Simulation summary

Task: estimate the DFT-PBEsol result for a silver-on-magnesium substitution in MgCd3Po4 (I-42m, no. 121) (1 in 4) (remark: doubtful).
Answer: net spin moment of the cell 0.418 μB and largest spin moment on one atom 0.035 μB

Q: What does DFT-r2SCAN give for Si2C(100) surface (I-4m2, no. 119) (9.7 Å film) (remark: doubtful: the k-mesh, or the interpolation on it, may be too coarse)?
A: The work function is 4.62 eV.

Q: What does PET-OMat-S (machine-learned potential) give for Ba2PtAs2(010) surface (C2/m, no. 12) (4.3 Å film)?
A: The surface energy is 0.52 J/m².

Task: estimate the DFT-HSE06 result for InGa3PAs3(11-20) surface (R3m, no. 160) (4.0 Å film).
Answer: electron affinity 3.40 eV

Q: What does HSEsol give for GaAl3N4 (Cc, no. 9)?
A: The computed widest gap near the Fermi level is 4.410 eV and the computed gap between filled and empty levels is 4.410 eV.
Measurements on Al0.75Ga0.25N (alloy, wurtzite, P63mc) find a band gap of 5.25 eV (film, 300 K, deep-UV photoluminescence).

Q: What does r2SCAN+SOC give for InGa3PSb3 (P1, no. 1) (remark: doubtful: it includes the strain energy of another functional's geometry)?
A: The energy of formation is -0.23 eV per atom.

Q: What does r2SCAN+SOC give for NbW2AlN4(11-20) surface (P3m1, no. 156) (6.0 Å film)?
A: The ionization potential is 3.68 eV.

Task: estimate the LDA+SOC result for CaFe2SiP(100) surface (I4mm, no. 107) (3.9 Å film).
Answer: net moment 0.54 μB per atom

Task: estimate the WC result for Ti2Nb2Mo2CoCu (P-4m2, no. 115) (remark: doubtful: it includes the strain energy of another functional's geometry).
Answer: energy of mixing from TiNbMoCo and TiNbMoCu in the F-43m structure 13.15 meV/atom

Q: What does DFT-r2SCAN give for PbSnS2 (C2/m)?
A: The shortest distance between two atoms is 2.915 Å.

Q: What does r2SCAN+D3(BJ) give for the (001) surface of TaIrSi (Pnma) (3.6 Å film)?
A: The density of states within about 0.2 eV of the Fermi level is 0.958 states/eV per atom.

Q: What does OFR2 give for a zinc-on-gallium substitution in Sc4PdAu2Ga (R-3m, no. 166) (1 in 4) (remark: doubtful: it includes the strain energy of another functional's geometry)?
A: The substitution energy is 0.40 eV.